DFT results

At the HSE06 level, In5P2As2Sb in Cm (+0.8% uniaxial strain along [100]) shows a calculated E_gap of 0.4 eV.

At the HSE06 level, Ca2TiPbO6 in Fm-3m shows a calculated E_gap of 3.7 eV.

At the HSE06 level, CuHfN2 in I41/amd shows a calculated E_gap of 0.0 eV.

As measured, CuAgZnSnS4 (I-4) has a band gap of 1.57 eV (film, reflectance). According to B3PW91, kesterite CuAgZnSnS4 has a calculated E_gap of 1.5 eV.

At the AM05 level, RaSrSeTe in R3m shows a calculated E_gap of 1.8 eV.

According to sX-LDA, K2HOCl in P21/m (uniaxial [001] strain of +2%, laterally clamped) has a calculated E_gap of 5.0 eV.

At the r2SCANh level, SeIBr in P1 shows a calculated E_gap of 1.5 eV.

According to evGW0@r2SCAN, K2NaLiTe2 in P-4m2 has a calculated E_gap of 3.9 eV.

Measurements on SrCu2O2 (I41/amd) find a band gap of 3.3 eV (298 K). According to PBEsol0, SrCu2O2 in I41/amd has a calculated E_gap of 3.8 eV.

According to BLYP, Cd2Zr3O8 in C2/m has a calculated E_gap of 3.3 eV.

According to r2SCAN-L, CoNiCuAl2 in P3m1 (applied [0001]–[1-100] shear of +4.5%) has a calculated E_gap of 0.0 eV.

According to HSE06, Mn2FeOsSi8 in I4/mmm has a calculated E_gap of 0.0 eV.

At the HSEsol level, MgHg3SeTe3 in R3m shows a calculated E_gap of 0.3 eV.

At the HISS level, Ti2WIn in P4/mmm shows a calculated E_gap of 0.0 eV.

According to vdW-DF-cx, LaMo2Si2C in P4/mmm has a calculated E_gap of 0.0 eV.

According to HISS+SOC, SrAuGe3 in I4mm has a calculated E_gap of 0.0 eV.

At the HISS level, TiRh2 in Cmmm (ε_biax = +1% in the (001) plane) shows a calculated E_gap of 0.0 eV.

At the r2SCAN+D3(BJ)-ATM level, NaInSe2 in I-42d shows a calculated E_gap of 2.0 eV.

At the r2SCAN level, Pd3FeZn2 in P4/mmm (keeping the Pd3FeCu2 lattice) shows a calculated E_gap of 0.0 eV.

At the HSE06 level, IrSbSe in P213 (keeping the IrSbS lattice) shows a calculated E_gap of 1.8 eV.

At the LDA level, SiRu2O6 in P-31m shows a calculated E_gap of 0.0 eV.

According to HSE03+SOC, Au2TeS in Cmc21 (remark: doubtful: it relaxed to a cell whose proportions differ from the given one's by over 8%) has a calculated E_gap of 0.0 eV.

At the HSE06 level, Sb3Ga2PAs4 in Imm2 shows a calculated E_gap of 0.0 eV.

At the PBEsol level, ordered Mg0.25Hg0.75S in P3m1 (remark: doubtful: the gap is so narrow that the bands may be crossed or inverted) shows a calculated E_gap of 0.1 eV.

At the r2SCAN level, Ti2MoNi in Cmmm shows a calculated E_gap of 0.0 eV.

At the rVV10 level, SnGe2Sb2Te6 in R3m (at 6 GPa) shows a calculated E_gap of 0.0 eV.

According to LDA, ordered Sr0.5Ca0.5O2 in C2 has a calculated E_gap of 2.9 eV.

At the HSE06 level, YScC in P2/m shows a calculated E_gap of 0.0 eV.

In experiments on unstrained BaO (cubic, Fm-3m), the band gap is 3.8 eV (300 K). At the HSE06 level, rock salt barium oxide (ε_biax = -2.4% in the (001) plane) shows a calculated E_gap of 3.1 eV.

In experiments on Al0.5In0.5N (alloy, wurtzite, P63mc), the optical gap is 2.56 eV (film, sputtered on sapphire, degenerate n-type 10^20-10^21 cm-3, Burstein-Moss shifted). At the r2SCAN level, InAlN2 in R-3m (at 6 GPa) shows a calculated E_gap of 2.7 eV.

At the optPBE-vdW level, La4S2TeSeH4 in C2/m shows a calculated E_gap of 2.0 eV.

At the r2SCAN level, Lu2Ge2O7 in C2/m shows a calculated E_gap of 4.5 eV.